Simulation summary

Calculations on trigonal Mg3Sb2 with LAK yield a volume of 26.9 Å3/atom. Experimentally, it has a volume of 26.18 Å³/atom (diffraction).
Calculations on Au3In4Sn2 [P3m1] with PET-OMat-S (machine-learned potential) yield a volume of 25.3 Å3/atom.
With MACE-MPA-0 (machine-learned potential), we obtain for TaAlO4 [No. 115] a volume of 10.2 Å3/atom. Measurements on TaAlO4 (C2/m) find a volume of 11.73 Å³/atom (diffraction).
With r²SCAN, we obtain for In2CdGeO6 [No. 187] (under 5 GPa pressure) a volume of 12.7 Å3/atom.
With r²SCAN, we obtain for PdPt5Ge2Si [No. 38] (under 3 GPa pressure) a volume of 14.9 Å3/atom.
With GGA-PBEsol, we obtain for Ag4SrAsSb [No. 160] (-2.4% uniaxial strain parallel to [0001]) a volume of 21.0 Å3/atom.
Calculations on SiGeP2O [P21] (+1% biaxial strain in the (010) plane) with GGA-PBEsol yield a volume of 18.9 Å3/atom.
With rev-vdW-DF2, we obtain for 1T-TaSe2 a volume of 21.8 Å3/atom. When TaSe2 (P63/mmc) is measured, the volume is 21.58 Å³/atom (diffraction).
Calculations on PtCo [No. 221] with GGA-PBEsol yield a volume of 13.1 Å3/atom. Experimentally, PtCo (P4/mmm) has a volume of 13.34 Å³/atom (diffraction).
Calculations on BiAg [No. 123] with GGA-PBEsol yield a volume of 23.4 Å3/atom.
With GGA-PBE, we obtain for MoTaCSi [R3m] a volume of 13.6 Å3/atom.
Calculations on Zn3Hg3S5Se [No. 156] with Stillinger-Weber (force field) yield a volume of 22.9 Å3/atom.